First-principles data

compound & space group & case & theory & remark & result & observed \\
\hline
cubic InCr$_6$P & Pm$\bar{3}$ & in the Cr$_6$AlP lattice & SevenNet-l3i5 (machine-learned potential) & - & K$_0$ 388 GPa & - \\
Cu5Al4 & I4/mmm & - & DFT-r2SCAN & - & ΔH$_f$ -0.16 eV/atom & - \\
trigonal Ti$_2$VSi$_3$C$_6$ & P3m1 & at 2 GPa & DFT-r2SCAN & - & a-axis length 3.155 Å; cell length c 15.79 Å; D$_{calc}$ 3.694 g cm⁻³; average nearest-neighbour interatomic distance 1.916 Å; shortest bond length from Si to its first coordination sphere 1.879 Å; maximum first-shell Si–neighbour separation r$_{max}$ 1.916 Å & - \\
rhombohedral Fe$_3$MnSi$_4$ & R3 & ε$_{biax}$ = -0.8% in the (0001) plane & MACE-MPA-0 (machine-learned potential) & - & energy difference ΔE with respect to the unstrained lattice 1.633 meV atom⁻¹; avg. in-plane stress (+ = tension) -3.012 GPa & - \\
cubic NbFeF$_6$ & Fm$\bar{3}$m & at 4.5 GPa & DFT-r2SCAN & - & a-axis length 7.883 Å; D$_{calc}$ 3.563 g cm⁻³; average nearest-neighbour interatomic distance 1.971 Å; shortest bond length from Fe to its first coordination sphere 1.970 Å; maximum first-shell Fe–neighbour separation r$_{max}$ 1.970 Å; volume change -4.114 % & - \\
SbOCl & P4/nmm & on the lattice of SbOBr & HSE06+BSE & - & lowest direct exciton binding energy 0.352 eV; R(589 nm) 19.30 %; index of refraction at 589 nm 2.567 & - \\
trigonal SnSTe & P3m1 & - & PET-OMAD-S (machine-learned potential) & doubtful: it includes the strain energy of another functional's geometry & energy difference ΔE with respect to the P2/m phase 29.05 meV atom⁻¹ & - \\
SrReTeO6 & P312 & - & LDA+U & - & mean density of states in a window of roughly ±0.2 eV centred on E$_F$ 0.483 states/eV per atom; spin polarisation in the vicinity of the Fermi level 73.55 %; maximum local spin moment 0.807 μB & - \\
Zr2Te & P63/mmc & on the lattice of Ti2Te & DFT-PBEsol & - & calculated E$_g$ 0.00 eV & - \\
hexagonal AlCo$_5$ & P$\bar{6}$2m & - & DFT (LDA) & - & total magnetic moment per atom 1.02 μB per atom & - \\
rhombohedral S & R$\bar{3}$ & at 4 GPa & HSE06+D3 & - & volume change -23.82 % & - \\
hexagonal Hg$_5$Pt & P$\bar{6}$2m & - & DFT-HSE06 & doubtful: it includes the strain energy of another functional's geometry & ΔH$_f$ 0.09 eV/atom & - \\
tetragonal Ni$_8$W & I4/mmm & +1.2% uniaxial strain parallel to [100] & DFT-HSE06 & - & atomic volume 11.0 Å³ per atom & - \\
monoclinic SnC & P2$_1$/m & at 2.5 GPa & DFT-r2SCAN & - & a-axis length 4.605 Å; cell parameter along the b axis 3.110 Å; cell length c 9.143 Å; D$_{calc}$ 6.806 g cm⁻³; average nearest-neighbour interatomic distance 1.857 Å; mean first-shell distance at the Sn site 2.260 Å & - \\
Fe2InSi & P4/mmm & - & DFT-PBEsol & - & K$_0$ 152 GPa & - \\
trigonal Si$_9$C$_7$ & P3m1 & at 4 GPa & rev-vdW-DF2 & - & atomic volume 11.2 Å³ per atom & - \\
In4AlN5 & Cm & - & DFT-HSE06 & - & calculated E$_g$ (direct) 1.160 eV & - \\
monoclinic C$_4$H$_8$N$_2$S$_2$ & C2/c & at 2 GPa & rVV10 & - & atomic volume 8.6 Å³ per atom & C4H8N2S2 (C2/c) at ambient pressure: volume = 9.57 Å³/atom (273 K, diffraction) \\
orthorhombic GeBi$_3$O$_7$ & C222$_1$ & - & MACE-MPA-0 (machine-learned potential) & - & lowest zone-centre optic mode frequency (negative when imaginary) 16.63 cm-1 & - \\
Sn$_3$S$_4$Se$_2$ & - & two-dimensional (2D) nanosheet, ε$_{biax}$ = +1.5% in plane & HSE06@PBE & - & calculated E$_g$ (direct) 1.778 eV & - \\
monoclinic C$_3$H$_9$ClSi & P2$_1$/m & (100)-plane biaxial strain: +3%, cell clamped out of plane & HSE12s & - & calculated E$_g$ 7.21 eV & - \\
RuAuCd2In2 & P4/mmm & - & DFT-PBEsol & - & K$_0$ 86 GPa & - \\
monoclinic AuYSrS$_3$ & C2/m & - & DFT-r2SCAN & without LO-TO splitting & ω$_{max}$(Γ) 290 cm-1 & - \\
cubic Mn$_{23}$Si$_6$ & Fm$\bar{3}$m & at 1.5 GPa & DFT-PBEsol & - & total magnetic moment per atom 0.68 μB per atom & - \\
tetragonal In$_3$Ir$_4$Fe & P4/mmm & ε$_{biax}$ = +2.4% in the (001) plane & DFT-HSE06 & - & calculated E$_g$ 0.00 eV & - \\
monoclinic C$_6$H$_{14}$N$_4$O$_6$ & P2$_1$/c & - & HSE06+D3 & - & calculated E$_g$ (direct) 4.761 eV & - \\
monoclinic Al$_3$Pd$_4$La & C2/m & ε$_{biax}$ = +2% in the (0001) plane & DFT-PBEsol & doubtful: it relaxed to a cell whose proportions differ from the given one's by over 8% & atomic volume 17.7 Å³ per atom & - \\
hexagonal Cu$_{15}$Pt & P$\bar{6}$m2 & - & rVV10 & - & mean density of states in a window of roughly ±0.4 eV centred on E$_F$ 0.350 states/eV per atom & - \\
rhombohedral InCd$_2$SbO$_6$ & R3 & +0.75% uniaxial strain parallel to [0001] & DFT-PBEsol & - & electron band mass 0.15 mₑ & - \\
orthorhombic Ga$_2$Au$_5$Ca & Immm & - & DFT-PBEsol & without LO-TO splitting & ω$_{max}$(Γ) 229 cm-1 & - \\
monoclinic Ni$_5$Cu$_5$Co$_2$ & C2/m & - & SevenNet-0 (machine-learned potential) & - & atomic volume 11.3 Å³ per atom & - \\
monoclinic C$_3$H$_3$BrN$_2$O$_3$ & P2$_1$/m & at 2 GPa & DFT (LDA) & - & calculated E$_g$ (direct) 2.920 eV & - \\